First-principles data

tetragonal CaAl2Se4 [I-4] was studied in HSE06 hybrid DFT, where its theoretical VBM–CBM gap equals 4.0 eV.
orthorhombic Fe2Mo3O12 [Imm2] was studied in r²SCAN+U, where its theoretical VBM–CBM gap equals 2.7 eV.
rhombohedral Sn3(PO4)F3 [R3] was studied in HSE06 hybrid DFT, where its theoretical smallest direct band-gap energy E_g,dir equals 4.77 eV. Experiment gives it a band gap of 4.31 eV (powder, 295 K, diffuse reflectance).
RbK2CrO4 [I-42m] was studied in r²SCAN+U, where its atomic volume equals 19 Å3/atom.
Within DFT (PBE), rhombohedral Hg2HfI6 [R-3] is found to have an atomic volume of 51 Å3/atom.
rhombohedral Mn3O4(OH)4 [R3m] was studied in r²SCAN+U, where its atomic volume equals 9 Å3/atom.
monoclinic Li3BaMg [C2] was studied in r2SCAN meta-GGA, where its atomic volume equals 30 Å3/atom.
Within r2SCAN meta-GGA, Sc2SnC MAX phase is found to have a ρ of 5.01 g/cc, an E_hull (compound itself excluded from the hull) of -36 meV atom⁻¹ and a density of states at the Fermi energy of 0.42 per eV per atom.
Within r2SCAN meta-GGA, half-Heusler VCoSn is found to have an E_form of -0.1 eV per atom.
monoclinic LuZrNS2 [P21/c] (compare: mixture) was studied in DFT-LDA, where its LDA equilibrium volume equals 16.79 Å3/atom and its formation energy in the local density approximation equals -1.983 eV per atom.
orthorhombic CsCuF3 [Pbcn] was studied in PBE0, where its E_g^PBE0 equals 5.66 eV.
Within G0W0 with the Wannier-Mott model (from r²SCAN), monoclinic K2AgAuCl6 [C2/m] (remark: with the Wannier-Mott model standing in for that equation) is found to have a theoretical optical energy gap from BSE on top of G0W0 of 0.91 eV.
Within r2SCAN meta-GGA, rhombohedral SrMn3O6 [R3] is found to have a total magnetic moment per atom of 0.5 μB per atom.
Within r2SCAN meta-GGA, A15 Cr3Ge is found to have an E_form of 0.0 eV per atom.
Within r²SCAN+rVV10, tetragonal Na2Hg(OH)2 [I4/mmm] is found to have a ρ of 4.49 g/cc, an E_hull (compound itself excluded from the hull) of 73 meV atom⁻¹ and an E_coh of 3.10 eV per atom.
perovskite SrHfS3 [Pnma] was studied in r2SCAN meta-GGA, where its ρ equals 5.17 g/cc, its E_hull (compound itself excluded from the hull) equals 7 meV atom⁻¹ and its E_coh equals 5.49 eV per atom.
Within DFT (PBEsol), triclinic Na3GdMn2O6 [P-1] is found to have a maximum local magnetic moment of 6.73 μ_B and a saturation magnetization of 0.00 T.
Within an optimally tuned hybrid, orthorhombic TiO2 [Pbcn] is found to have a theoretical VBM–CBM gap of 3.9 eV. When TiO2 (phase not stated) is measured, the band gap is 3.0 eV (298 K).
Within r²SCAN+rVV10, orthorhombic NbCI [Pmmn] is found to have an E_form of -0.3 eV per atom.
Within r2SCAN meta-GGA, cubic LiCa4B3N6 [Im-3m] is found to have a ρ of 2.65 g/cc, an E_hull (compound itself excluded from the hull) of -41 meV atom⁻¹ and an E_coh of 5.43 eV per atom. As measured, it has a density of 2.615 g/cm³ (cubic, X-ray density).
Within r²SCAN+rVV10, rhombohedral Cs3As [R-3] is found to have an E_form of -0.3 eV per atom.
rhombohedral Hf2Ni2Be15 [R-3m] was studied in r2SCAN meta-GGA, where its E_form equals -0.3 eV per atom.
cristobalite-type PON [I212121] was studied in r2SCAN meta-GGA, where its ρ equals 2.72 g/cc, its E_hull (compound itself excluded from the hull) equals -56 meV atom⁻¹ and its E_coh equals 4.96 eV per atom.
Within DFT (PBE), orthorhombic NaTcO3 [Pnma] is found to have an atomic volume of 11 Å3/atom.